First-principles data

Crystal	Symmetry	Case	Functional	Remark	Result	measured
Ti3Zn	Pm-3m	-	the RPA on formation and cohesion (on r2SCAN's orbitals)	from hcp Ti	energy of formation from the elements within the RPA -0.05 eV per atom	-
Y2Hf2N3	C2/m	(31-1) face	r2SCAN	-	work function φ 3.0 eV	-
PbS	Cmcm	-	r2SCAN+rVV10	-	magnetization M 0.0 μ_B/atom	-
NdTh8	I4/mmm	-	r2SCAN	4f moments left out	magnetization M 0.0 μ_B/atom	-
AlGeSe3	R-3	-	HSE06	-	theoretical minimum direct band gap 2.42 eV; theoretical band gap with SOC 2.00 eV	-
Ti2GeN	P63/mmc	-	r2SCAN	-	rigidity modulus 95 GPa; tensile modulus 242 GPa	-
Co2Al3	P-3m1	-	r2SCAN	the magnetic order is undecided	largest atom-resolved magnetic moment 0.54 μ_B; magnetisation μ0M 0.18 T; magnitude of the spin polarisation P at the Fermi energy 35 %; min(E_non-FM) − EFM 3 meV per magnetic atom	-
CoTe2O5	Pnma	-	r2SCAN+U	-	rigidity modulus 24 GPa; tensile modulus 62 GPa	-
TiGeSb	P4/nmm	-	PBEsol+DMFT at 600 K with a fixed double counting, paramagnetic	-	DMFT gap in the paramagnetic phase 0.0 eV; correlation-induced mass enhancement calculated with DMFT 1.10; Sommerfeld parameter γ per f.u. in dynamical mean-field theory (DMFT) 3.5 mJ/(mol K²); maximum instantaneous local moment along a single axis (DMFT) 1.65 μ_B; maximum single-axis long-lived local moment of the paramagnetic phase from DMFT 0.10 μ_B	-
Y2TiSnO7	Imma	-	r2SCAN+rVV10	-	crystal density 5.67 g/cc; E_hull (compound itself excluded from the hull) 10 meV/atom; cohesive energy per atom 6.68 eV per atom	-
CaBe2P2	P-3m1	-	AFQMC on cohesion (with the RPA's size correction)	-	cohesive energy from auxiliary-field quantum Monte Carlo 4.05 eV per atom; proportion of the cohesion energy arising from correlation effects 35.8 %	-
Ba2SrSeO6	Fm-3m	-	diffusion Monte Carlo on cohesion (with LDA's fixed nodes)	-	diffusion Monte Carlo cohesive energy 4.66 eV per atom	-
Na2MgSiO4	Pc	-	the RPA on the volume (on PBEsol's orbitals)	-	RPA atomic volume 12.70 Å³ per atom	volume 12.65 Å³/atom (diffraction)
AgCd2GaSe4	I-42m	-	HSE06	-	theoretical bandgap 1.4 eV	AgCd2GaSe4 (phase not stated): band gap 1.74 eV (77 K, approximate value)
chalcopyrite ZnSiP2	I-42d	(110) surface	r2SCAN+rVV10	-	surface formation energy 1.1 J/m^2	-
Ca3CdO4	Cmmm	-	AFQMC on cohesion (with the RPA's size correction)	-	cohesive energy from auxiliary-field quantum Monte Carlo 4.948 eV per atom; proportion of the cohesion energy arising from correlation effects 36 %	-
TaMoO4	Cmmm	-	r2SCAN	-	rigidity modulus 81 GPa; tensile modulus 219 GPa	-
Pb4Bi2Te7	R-3m	-	r2SCAN	-	formation energy -0.4 eV per atom	-
KSc2F7	Cmmm	(110) surface	r2SCAN	perhaps lowered by a distortion	surface formation energy 1.2 J/m^2	-
tricopper silicide (Cu3Si)	P63/mmc	-	r2SCAN	-	crystal density 7.80 g/cc; E_hull (compound itself excluded from the hull) 24 meV/atom; cohesive energy per atom 4.14 eV per atom; density of states at the Fermi energy 0.25 per eV per atom	-
β-Ga2Se3	Cc	-	a photovoltaic cell's simulation (drift-diffusion, with HSE06's gap and AMSET on r2SCAN's bands)	-	optical-to-electrical conversion efficiency under 405 nm laser irradiation 47.6 %; fill factor (FF) under a 405 nm laser 88 %; Isc per watt of incident laser power at 405 nm 326 mA/W; open-circuit voltage (VOC) at a laser wavelength of 405 nm 1.66 V	-
KAlTe2	I4/mcm	-	r2SCAN+rVV10	-	rigidity modulus 16 GPa; tensile modulus 39 GPa	-
MgAuSb	F-43m	-	r2SCAN	-	formation energy -0.5 eV per atom	-
Na5AgO4	C2/m	-	r2SCAN	-	magnetization M 0.0 μ_B/atom	-
stibnite antimony trisulfide	Pnma	scheme: MBD-FI, parts: chains	HSE06+TS (on r2SCAN+rVV10's structures)	-	interchain Eb (HSE06+TS) 386 meV/Å	-
Ba2OTe	P4/nmm	-	r2SCAN	-	bulk elastic modulus 38 GPa	-
Cu2HgSiTeS3	Cm	-	r2SCAN	-	formation energy -0.4 eV per atom	-
tantalum oxyphosphate (TaO(PO4))	P212121	spin polarisation off	r2SCAN+U+rVV10	-	crystal density 4.92 g/cc	-
Sr5FeMo4O15	C2/m	-	PBEsol+DMFT at 600 K, paramagnetic	-	maximum instantaneous local moment along a single axis (DMFT) 4.74 μ_B; maximum single-axis long-lived local moment of the paramagnetic phase from DMFT 4.71 μ_B; DMFT gap in the paramagnetic phase 0.0 eV	-
CuSi2P3	Cc	-	r2SCAN	-	theoretical bandgap 0.5 eV	-
YNbGe	P4/nmm	-	revTPSS	-	formation energy -0.8 eV per atom	-
Sc2TeS2	Fddd	-	r2SCAN	-	crystal density 3.83 g/cc; E_hull (compound itself excluded from the hull) 38 meV/atom; cohesive energy per atom 5.15 eV per atom	-